Calculated properties

[DFT-PBEsol] YScAlN3 (P2/c, No. 13): lattice constant a = 7.753 Å, lattice constant b = 6.338 Å, lattice constant c = 5.529 Å, density = 4.960 g/cm³, mean distance to the nearest neighbour = 2.170 Å, β of the conventional cell = 90.45 °
[DFT (LDA)] Ba2YGaTe5 (Cmc2_1, No. 36), uniaxially strained by -2.4% along [001]: lattice constant a = 4.447 Å, lattice constant b = 20.05 Å, lattice constant c = 13.41 Å, density = 5.951 g/cm³, mean distance to the nearest neighbour = 2.905 Å, shortest distance from Ga to its first shell of neighbours = 2.575 Å; vs measured: Ba2YGaTe5 (Cmc21): a = 4.441, b = 20.035, c = 14.053 Å (153 K, diffraction, on the paper's own axes)
[PBE+U] BiFePbO5 (C2/m, No. 12): lattice constant a = 11.86 Å, lattice constant b = 6.011 Å, lattice constant c = 6.738 Å, β of the conventional cell = 96.50 °
[DFT-PBEsol] W3Mn3Pt2 (P-6m2, No. 187), (11-20) biaxial strain, ε = -3%: lattice constant a = 5.397 Å, lattice constant c = 4.110 Å, density = 17.18 g/cm³, mean distance to the nearest neighbour = 2.552 Å, shortest distance from Mn to its first shell of neighbours = 2.506 Å, longest distance from Mn to its first shell of neighbours = 3.092 Å
[DFT-PBEsol] KLaZrNbO6 (F-43m, No. 216): lattice constant a = 8.124 Å, density = 5.674 g/cm³, mean distance to the nearest neighbour = 2.175 Å, shortest distance from La to its first shell of neighbours = 2.873 Å, longest distance from La to its first shell of neighbours = 2.873 Å
[DFT (r2SCAN)] vacancy-ordered double perovskite Cs2SnCl6 (Fm-3m): lattice constant a = 10.48 Å, density = 3.444 g/cm³, mean distance to the nearest neighbour = 2.734 Å, shortest distance from Sn to its first shell of neighbours = 2.455 Å, longest distance from Sn to its first shell of neighbours = 2.455 Å; vs measured: a = 10.37 Å (K2PtCl6 type (J1_1))
[PBE+U] TlNiHfF7 (Cmcm): lattice constant a = 6.541 Å, lattice constant b = 11.32 Å, lattice constant c = 8.069 Å
[PBE+D3(BJ)] CdMg2CuO4 (Pmm2), at 6 GPa: lattice constant a = 5.393 Å, lattice constant b = 5.371 Å, lattice constant c = 2.878 Å, density = 5.749 g/cm³, mean distance to the nearest neighbour = 2.022 Å, mean distance from the Mg site to its 4 nearest neighbours = 2.055 Å
[DFT-PBE] LaAgPbSb (P4/nmm, No. 129), (110) biaxial strain, ε = +1.5%: lattice constant a = 4.675 Å, lattice constant c = 10.28 Å, density = 8.516 g/cm³, mean distance to the nearest neighbour = 3.131 Å, shortest distance from Ag to its first shell of neighbours = 2.945 Å, longest distance from Ag to its first shell of neighbours = 3.533 Å
[PBE+D3(BJ)] diphosphorus triselenide (P2_1/c, No. 14), uniaxially strained by -1.2% along [100]: lattice constant a = 5.434 Å, lattice constant b = 13.32 Å, lattice constant c = 8.213 Å, density = 4.101 g/cm³, mean distance to the nearest neighbour = 2.303 Å, shortest distance from P to its first shell of neighbours = 2.294 Å
[DFT-PBE] Hf3WC4 (R-3m, No. 166): lattice constant a = 3.232 Å, lattice constant c = 31.66 Å, density = 13.35 g/cm³, mean distance to the nearest neighbour = 2.272 Å, shortest distance from C to its first shell of neighbours = 2.223 Å, longest distance from C to its first shell of neighbours = 2.312 Å
[DFT-PBE] TmCo9Si4 (I4/mcm, No. 140): lattice constant a = 7.677 Å, lattice constant c = 11.41 Å
[DFT-PBEsol] Zn4SSe2Te (Pmm2, No. 25): lattice constant a = 4.019 Å, lattice constant b = 4.020 Å, lattice constant c = 11.28 Å, density = 5.278 g/cm³, mean distance to the nearest neighbour = 2.430 Å, shortest distance from Zn to its first shell of neighbours = 2.362 Å
[DFT-PBE] Ta5P6 (P6_3/mcm, No. 193): lattice constant a = 6.043 Å, lattice constant c = 11.76 Å, density = 9.738 g/cm³, mean distance to the nearest neighbour = 2.508 Å
[DFT-PBEsol] Cd5S3Se2 (R3m), -1% biaxial strain in the (11-20) plane: lattice constant a = 4.169 Å, lattice constant c = 50.87 Å, density = 5.254 g/cm³, mean distance to the nearest neighbour = 2.534 Å, shortest distance from Se to its first shell of neighbours = 2.597 Å, longest distance from Se to its first shell of neighbours = 2.625 Å
[DFT (r2SCAN)] Ag2MgHgAs2S6 (P1, No. 1), uniaxially strained by +0.75% along [100]: lattice constant a = 6.604 Å, lattice constant b = 6.569 Å, lattice constant c = 7.746 Å, density = 4.859 g/cm³, mean distance to the nearest neighbour = 2.350 Å, shortest distance from S to its first shell of neighbours = 2.238 Å